Calculated properties

Task: estimate the PBE+D3(BJ) result for W2MoReSe8 (space group P3m1) (+2% uniaxial strain along [1-100], other dimensions held).
Answer: mean nearest-neighbor separation 2.529 angstrom, shortest Se–neighbor distance in the first coordination shell 2.514 angstrom and first-shell Se bond distance (max.) 2.549 angstrom

Q: What does DFT (r2SCAN) give for Ta2Nb3C5 (space group C2/m, No. 12) (constrained to the Ta2Nb3N5 lattice)?
A: The mean nearest-neighbor separation is 2.182 angstrom and the average nearest-neighbor distance at the 6-coordinate C site is 2.209 angstrom.

Q: What does DFT (PBEsol) give for YIn2GaO6 (space group R3, No. 146)?
A: The hole effective mass (harmonic mean over directions) is 1.820 mₑ.

Q: What does DFT (PBEsol) give for Cs5RbBr6 (space group P-3m1, No. 164) (remark: without LO-TO splitting)?
A: The top zone-centre optical mode is 107 cm⁻¹.

Task: estimate the rev-vdW-DF2 result for ScGe2SbTe5 (space group P3m1) (+2.4% biaxial strain in the (0001) plane, other dimensions held).
Answer: mean nearest-neighbor separation 2.967 angstrom, shortest Ge–neighbor distance in the first coordination shell 2.952 angstrom and first-shell Ge bond distance (max.) 3.138 angstrom

Task: estimate the DFT (PBEsol) result for LaBiAl2O6 (space group P42/mcm) (at 16 GPa).
Answer: conduction-band effective mass 0.45 mₑ

Task: estimate the PBE+D3(BJ) result for Ca2BeF6 (space group Immm, No. 71).
Answer: calculated smallest valence-to-conduction band gap at the same k-point 6.197 eV

Task: estimate the DFT (PBEsol) result for KPbAs (space group P63/mmc).
Answer: mean atomic volume 34 A^3/atom

Task: estimate the PET-MAD-S 1.6 (machine-learned potential) result for Sn3N4 (space group I-43d).
Answer: calculated Vickers hardness (empirical relation) 6.722 GPa
When Sn3N4 (Fd-3m) is measured, the Vickers hardness is 11 GPa (load 1 N).

Q: What does PET-OMAD-S (machine-learned potential) give for Pb2SSe (space group Imma, No. 74)?
A: The S-wave velocity of the polycrystalline material is 1.721 km s⁻¹ and the Θ_D (elastic) is 190.5 K.

Q: What does DFT (r2SCAN) give for Mg3HgS4 (space group P3m1, No. 156)?
A: The D_calc is 3.556 g/cm^3, the mean nearest-neighbor separation is 2.465 angstrom, the a-axis lattice constant is 4.065 angstrom, the unit cell dimension c is 13.11 angstrom and the average nearest-neighbor distance at the 4-coordinate Mg site is 2.458 angstrom.

Task: estimate the rev-vdW-DF2 result for CdSnO2 (space group P21/m, No. 11).
Answer: D_calc 6.294 g/cm^3, mean nearest-neighbor separation 2.140 angstrom, a-axis lattice constant 5.108 angstrom, cell parameter along the b axis 3.551 angstrom, unit cell dimension c 7.789 angstrom and β angle of the conventional unit cell 100.7 °

Q: What does DFT (PBEsol) give for MgZnO2 (space group Cm) (-0.75% biaxial strain in the (001) plane)?
A: The mean atomic volume is 12 A^3/atom.

Q: What does MACE-MPA-0 (machine-learned potential) give for Ge3Si (space group C2/m, No. 12) (uniaxially strained by +3% along [001]) (remark: without LO-TO splitting)?
A: The top zone-centre optical mode is 398 cm⁻¹.

Task: estimate the PET-OMat-S (machine-learned potential) result for GaSiGe2 (space group P2) (remark: without LO-TO splitting).
Answer: top zone-centre optical mode 237 cm⁻¹

Q: What does DFT (PBEsol) give for Zr2Ga (space group I4/mcm) (on the lattice of Zr2Ni)?
A: The density of states N(E) averaged over approximately E_F ± 0.2 eV is 0.808 states/eV per atom.

Q: What does r²SCAN+D3(BJ) give for GaBNP (space group P-6m2, No. 187)?
A: The E_form is -0.1 eV per atom.

Task: estimate the DFT (PBE) result for CrC (space group Fm-3m).
Answer: C12 123.4 GPa, C44 81.23 GPa, highest spin magnetic moment among all atomic sites 1.466 Bohr magnetons, Poisson's ratio from the Hill-averaged bulk and shear moduli 0.300, aggregate compressional wave velocity V_P 7.966 km s⁻¹ and S-wave velocity of the polycrystalline material 4.260 km s⁻¹

Q: What does HSEsol give for a nanosheet of SnSSe?
A: The calculated smallest valence-to-conduction band gap at the same k-point is 2.195 eV.

Task: estimate the hybrid DFT (HSE06) result for a nanosheet of PbSe (constrained to the SnSe lattice).
Answer: E_vac − E_CBM 2.8 eV

Task: estimate the DFT (PBEsol) result for a nanosheet of WMoTe4 (biaxially strained in plane by +2%).
Answer: mean nearest-neighbor separation 2.721 angstrom, thickness between the outermost atoms 3.564 angstrom, shortest Te–neighbor distance in the first coordination shell 2.720 angstrom and first-shell Te bond distance (max.) 2.724 angstrom

Task: estimate the AM05 result for CSiO4 (space group F-43m).
Answer: E_form -1.6 eV per atom

Task: estimate the DFT (PBE) result for Sr2HfZrO6 (space group C2/m, No. 12).
Answer: a-axis lattice constant 10.08 angstrom, cell parameter along the b axis 5.846 angstrom, unit cell dimension c 5.855 angstrom, D_calc 6.391 g/cm^3 and mean nearest-neighbor separation 2.179 angstrom

Task: estimate the HSE06@PBE result for HfZrSe4 (space group P4/nbm, No. 125).
Answer: calculated smallest valence-to-conduction band gap at the same k-point 1.235 eV